Task: estimate the PBEsol+D3 result for tetragonal Sr₂Zn₄GeSi₃ (P4̄m2, No. 115) ((001) in-plane biaxial strain of -1%).
Answer: DOS within ~0.2 eV of EF 0.189 states/eV per atom

Q: What does SCAN give for Ti5Ru3 (P4/mmm) (+2.4% biaxial strain in the (100) plane, other dimensions held)?
A: The DOS within ~0.2 eV of EF is 0.793 states/eV per atom.

Q: What does BLYP give for trigonal Cr₄Zn₂CN (P3̄m1, No. 164)?
A: The DOS within ~0.2 eV of EF is 0.793 states/eV per atom.

Q: What does LDA give for orthorhombic Ir₃B₂ (Imma, No. 74) (uniaxial [001] strain of -1%)?
A: The DOS within ~0.2 eV of EF is 0.364 states/eV per atom.

Task: estimate the v2-sregTM result for PtSi4 (Ccce) (at 7.5 GPa).
Answer: DOS within ~0.2 eV of EF 0.107 states/eV per atom

Q: What does SCAN+rVV10 give for orthorhombic PtLi (Pmmn, No. 59)?
A: The DOS within ~0.2 eV of EF is 0.550 states/eV per atom and the average vF is 4.613 10⁵ m/s.

Q: What does PBEsol give for TaV7 (I4/mmm) (at 12 GPa)?
A: The DOS within ~0.2 eV of EF is 1.585 states/eV per atom.

Q: What does LDA give for Cu2Sb-type MnAlGe (uniaxial [100] strain of -0.5%)?
A: The DOS within ~0.2 eV of EF is 0.606 states/eV per atom, the spin polarization near EF is -20.53 % and the highest spin magnetic moment among all atomic sites is 2.122 μB.
When unstrained MnAlGe (P4/nmm) is measured, the ordered moment is 1.4 μB (powder, for Mn, neutron diffraction).

Task: estimate the PBEsol result for tetragonal Rh₄InAl₃ (P4/mmm, No. 123) ((001) in-plane biaxial strain of -3%).
Answer: DOS within ~0.2 eV of EF 0.278 states/eV per atom, strain-induced change in total energy 14.77 meV/atom and mean in-plane normal stress in the tension-positive convention -6.026 GPa

Q: What does rVV10 give for tetragonal Mn₅FeCo₄ (P4/mmm, No. 123)?
A: The DOS within ~0.2 eV of EF is 0.909 states/eV per atom, the spin polarization near EF is 78.37 % and the highest spin magnetic moment among all atomic sites is 2.706 μB.

Q: What does r2SCAN+SOC give for tetragonal Ta₄NbC₅ (I4/m, No. 87)?
A: The DOS within ~0.2 eV of EF is 0.311 states/eV per atom.

Task: estimate the PBEsol result for rhombohedral VTa₂SiC₄ (R3m, No. 160) (at the lattice parameters of ZrTa₂SiC₄).
Answer: DOS within ~0.2 eV of EF 0.431 states/eV per atom

Task: estimate the r2SCAN result for monoclinic Hf₄Pd₃Au (Pm, No. 6).
Answer: DOS within ~0.2 eV of EF 0.796 states/eV per atom

Task: estimate the r2SCAN+rVV10 result for Pb4HgSeTe4 (I4mm).
Answer: DOS within ~0.2 eV of EF 0.278 states/eV per atom

Task: estimate the LDA (VWN) result for trigonal Ni₂In₃ (P3̄m1, No. 164) (uniaxial [0001] strain of -2.4%).
Answer: DOS within ~0.2 eV of EF 0.351 states/eV per atom

Task: estimate the WC result for tetragonal Ir₃Co (I4/mmm, No. 139).
Answer: DOS within ~0.2 eV of EF 1.210 states/eV per atom, average vF 4.266 10⁵ m/s, spin polarization near EF 2.26 % and highest spin magnetic moment among all atomic sites 0.914 μB

Task: estimate the PBEsol result for tetragonal Ag₈Cd (I4/mmm, No. 139).
Answer: DOS within ~0.2 eV of EF 0.286 states/eV per atom

Task: estimate the HSEsol result for tetragonal Sr₄CaZn (P4/mmm, No. 123).
Answer: DOS within ~0.2 eV of EF 0.982 states/eV per atom, Hill shear modulus 7.55 GPa, E_VRH 19.48 GPa, elastic stiffness c11 26.95 GPa, elastic stiffness c12 7.42 GPa and elastic stiffness c13 12.30 GPa

Q: What does GFN1-xTB (tight binding) give for rhombohedral NbSi₄C₅ (R3m, No. 160)?
A: The DOS within ~0.2 eV of EF is 0.486 states/eV per atom.

Q: What does r2SCAN give for rhombohedral Ti₄AlC₂N₃ (R3m, No. 160)?
A: The DOS within ~0.2 eV of EF is 0.290 states/eV per atom.

Q: What does SOGGA11 give for trigonal Co₃Pt₂ (P3̄m1, No. 164) ((0001) in-plane biaxial strain of -0.75%)?
A: The DOS within ~0.2 eV of EF is 1.036 states/eV per atom, the spin polarization near EF is -39.08 %, the highest spin magnetic moment among all atomic sites is 1.854 μB, the strain-induced change in total energy is 2.455 meV/atom and the mean in-plane normal stress in the tension-positive convention is -3.733 GPa.

Q: What does PBEsol give for Ti2ReSe2Te4 (P3m1)?
A: The DOS within ~0.2 eV of EF is 0.659 states/eV per atom, the spin polarization near EF is 18.33 % and the highest spin magnetic moment among all atomic sites is 0.268 μB.

Task: estimate the HSE06 result for YFeIrSi2 (I-4m2) (+2% biaxial strain in the (001) plane).
Answer: DOS within ~0.2 eV of EF 0.279 states/eV per atom, strain-induced change in total energy 13.55 meV/atom and mean in-plane normal stress in the tension-positive convention 6.824 GPa

Q: What does LDA give for Zr3NiO (Cmcm) (+1% uniaxial strain along [100])?
A: The DOS within ~0.2 eV of EF is 0.704 states/eV per atom.

Q: What does HSE06 give for SrInN (P4/nmm)?
A: The DOS within ~0.2 eV of EF is 0.131 states/eV per atom.

Q: What does r2SCAN give for tetragonal Pd₃Zn₂In (P4/mmm, No. 123) (uniaxial [100] strain of -3.6%)?
A: The DOS within ~0.2 eV of EF is 0.286 states/eV per atom, the strain-induced change in total energy is 1.242 meV/atom and the σ_uniaxial (tensile > 0) is -1.701 GPa.

Q: What does r2SCAN give for cubic KCaTa₂O₆ (Fm3̄m, No. 225)?
A: The DOS within ~0.2 eV of EF is 0.164 states/eV per atom, the Hill shear modulus is 108.4 GPa, the E_VRH is 277.3 GPa, the elastic stiffness c11 is 440.1 GPa, the elastic stiffness c12 is 93.05 GPa and the elastic stiffness c44 is 78.41 GPa.

Task: estimate the WC+SOC result for BiTe (Fm-3m).
Answer: DOS within ~0.2 eV of EF 0.561 states/eV per atom

Q: What does HSE06 give for monoclinic PdCo₂Sn₄ (C2/m, No. 12) ((100) in-plane biaxial strain of +0.8%)?
A: The DOS within ~0.2 eV of EF is 0.373 states/eV per atom.

Task: estimate the r2SCAN+D3(BJ) result for CaAuAs (P-6m2) (+2.4% uniaxial strain along [1-100]).
Answer: DOS within ~0.2 eV of EF 0.225 states/eV per atom and average vF 4.316 10⁵ m/s

Q: What does r2SCAN-L give for YbIrIn5 (P4/mmm)?
A: The DOS within ~0.2 eV of EF is 0.375 states/eV per atom.

Task: estimate the r2SCAN+rVV10 result for BaZn2Si (R3m).
Answer: DOS within ~0.2 eV of EF 0.435 states/eV per atom and average vF 4.136 10⁵ m/s